First-principles data

crystal  space group  system  functional  result  lab value
C$_{10}$H$_{6}$Cl$_{2}$N$_{2}$O$_{4}$  P$\bar{1}$, no. 2  biaxially strained by +2% in the (001) plane  r²SCAN+D3(BJ)  cell length a 4.817 Å; b-axis length 5.964 Å; c 10.31 Å; density ρ 1.695 g cm⁻³; average nearest-neighbor distance 1.213 Å; shortest Cl–X distance (X in the first shell) 1.724 Å  C10H6Cl2N2O4 (P-1): a = 4.782, b = 5.826, c = 10.702 Å (single crystal, 150 K, single-crystal X-ray diffraction, on the paper's own axes)
ZnCd$_{2}$MgTe$_{4}$  R3m, no. 160  R3m configuration, 30% heteroatomic pairs  r²SCAN  formation energy from the elements -0.67 eV atom⁻¹  -
GaYBr$_{6}$  Fm$\bar{3}$m, no. 225  -  LAK  formation energy from the elements -1.45 eV atom⁻¹  -
Ti$_{3}$Te$_{4}$  R$\bar{3}$m, no. 166  -  rev-vdW-DF2  magnetization M 0.38 μ_B/atom  -
Al$_{2}$FeV$_{4}$O  P$\bar{3}$m1, no. 164  -  PBEsol  density ρ 5.737 g cm⁻³; average nearest-neighbor distance 2.357 Å; cell length a 2.691 Å; c 15.21 Å; ⟨d⟩ from the V site to its 3 NNs 2.257 Å  -
C$_{12}$H$_{10}$Cl$_{2}$ZnN$_{2}$O$_{4}$  P$\bar{1}$, no. 2  -  rVV10  electron effective mass 2.78 m_e  -
ordered Sn$_{0.3}$Ge$_{0.4}$Si$_{0.3}$  Imm2, no. 44  -  PET-OMAD-S (machine-learned potential)  cell volume per atom 25.2 A^3/atom  -
CoTi$_{4}$Zr  P4/mmm, no. 123  -  TM  density of states within about 0.2 eV of the Fermi energy 0.993 states/eV per atom; spin polarization near the Fermi level -0.88 %; largest local spin magnetic moment μ$_{spin}$ 0.835 Bohr magnetons  -
Zn$_{2}$PdLiTi$_{8}$  I4/mmm, no. 139  -  PET-OMAD-S (machine-learned potential)  cell volume per atom 15.7 A^3/atom  -
TiVSi$_{4}$  F222, no. 22  biaxially strained by +1.5% in the (001) plane  r²SCAN  theoretical band gap 0.00 eV  -
Ta$_{5}$Zr$_{2}$  I4/mmm, no. 139  -  r²SCAN  cell length a 3.339 Å; c 24.52 Å; density ρ 13.21 g cm⁻³; average nearest-neighbor distance 2.884 Å  -
TaW7  P4/mmm  -  PET-MAD-S 1.6 (machine-learned potential)  arithmetic mean of the Voigt and Reuss shear moduli 118.7 GPa; Young's modulus E in the Hill approximation 302.0 GPa; elastic stiffness coefficient c$_{11}$ 378.6 GPa; elastic stiffness coefficient c$_{12}$ 144.1 GPa; elastic stiffness coefficient c$_{13}$ 142.0 GPa; elastic stiffness coefficient c$_{33}$ 376.4 GPa  -